Task: estimate the r2SCAN+D3(BJ) result for a neutral Ag vacancy in AgGaGeSe4 [I-4] (56-atom cell, from the pure elements).
Answer: formation energy 1.2 eV

Q: What does PBEsol give for VPdTe4 [Cm] (remark: doubtful: it includes the strain energy of another functional's geometry)?
A: The formation energy is -0.2 eV per atom.

Q: What does rev-vdW-DF2 give for Mo substituting for Ta in Ta2RhC [R-3m] (1 in 14) (remark: doubtful: it includes the strain energy of another functional's geometry)?
A: The substitution energy is 1.0 eV.

Task: estimate the HSE06 result for the (311) surface of ceria (CeO2) [Fm-3m] (9.8 Å film).
Answer: calculated smallest direct gap 3.644 eV
Experiment gives bulk CeO2 (cubic fluorite, Fm-3m) a smallest direct gap of 3.27 eV (powder, UV-vis absorption).

Task: estimate the rev-vdW-DF2 result for Hf3Zr2MnGaSb2 [Amm2].
Answer: density of states within about 0.4 eV of the Fermi level 0.612 states/eV per atom, spin polarisation near the Fermi level 15.93 % and largest spin moment on one atom 3.443 μB

Task: estimate the HSE06 result for La4YSn3 (1 0 1) [I4/mcm] (slab thickness = 13.9 Å) (remark: doubtful: it includes the strain energy of another functional's geometry).
Answer: surface energy 0.9 J/m²

Q: What does PBEsol give for the (100) surface of YFeB [P4/nmm] (3.5 Å film)?
A: The density of states within about 0.2 eV of the Fermi level is 0.999 states/eV per atom, the spin polarisation near the Fermi level is 3.67 % and the largest spin moment on one atom is 0.263 μB.

Task: estimate the optPBE-vdW result for Zr_{Sc} (8-fold site) in Sc4IrPt2Zn [R-3m] (substituted fraction x = 1/16).
Answer: density of states within about 0.4 eV of the Fermi level 0.682 states/eV per atom

Q: What does r²SCAN give for neutral H_{i} in YPt9Ga2 [P4/mmm] (vs. pure elements, 24 atoms/cell)?
A: The formation energy is 0.1 eV.

Q: What does r²SCAN give for the (001) surface of Ta2Ti3C5 [Immm] (7.7 Å film)?
A: The work function is 3.7 eV.

Task: estimate the PBEsol result for Pb_{Sn} in tin disulfide [I4_1/amd] (substituted fraction x = 1/8).
Answer: substitution energy 1.3 eV

Q: What does PET-OMat-S (machine-learned potential) give for V4MoIr5 (1 0 1) [P4/mmm] (slab thickness = 10.8 Å) (remark: doubtful: the cells may differ in a second way, such as a distortion that only some of them made, so their differences needn't come from the stated change)?
A: The surface energy is 2.6 J/m².

Task: estimate the PBEsol result for BaSrTiSnO6 [F-43m].
Answer: formation energy -2.8 eV per atom

Task: estimate the LDA result for YSc2Pd4In (10-10) [R-3m] (slab thickness = 6.7 Å).
Answer: work function 3.3 eV

Q: What does LDA give for neutral Ba_{i} in Ba2ZnN2 [I4/mmm] (vs. pure elements, 25 atoms/cell) (remark: doubtful: it includes the strain energy of another functional's geometry)?
A: The formation energy is 1.5 eV.

Task: estimate the r²SCAN result for Ta2CuAl5 [P4/mmm].
Answer: density of states within about 0.4 eV of the Fermi level 0.496 states/eV per atom

Task: estimate the SCAN+rVV10 result for a 2D slab of vanadium diselenide [P-6m2] (4-layer stack).
Answer: ionization potential 5.5 eV

Q: What does HSE06 give for CaMg2Hf9N3 [P-3m1]?
A: The calculated band gap is 0.0 eV.

Q: What does BEEF-vdW give for Na_{Hg} in cinnabar mercury telluride (substituted fraction x = 1/12)?
A: The substitution energy is -0.7 eV.

Q: What does r2SCAN+D3(BJ) give for neutral Vac_{S} (next to 1 Hf and 2 V) in Hf2VSnS8 [P2/m] (periodic cell with 36 atoms)?
A: The mean outward shift of the defect site's first shell of neighbours is 0.459 Å and the largest shift of a host atom is 0.519 Å.

Task: estimate the PBEsol result for Ag2TeS2Se [Cmc2_1].
Answer: mean electron effective mass 1.32 electron masses

Task: estimate the r2SCAN+rVV10 result for Se_{Ru} in Ba2LaRuO6 [R-3] (substituted fraction x = 1/4) (remark: not the ground state).
Answer: calculated gap between filled and empty levels 0.000 eV

Q: What does r²SCAN give for titanium [C2/m]?
A: The density of states within about 0.4 eV of the Fermi level is 1.262 states/eV per atom.

Task: estimate the HSE06 result for Pd2CuSn4 (0001) [R-3m] (slab thickness = 9.0 Å).
Answer: calculated band gap 0.0 eV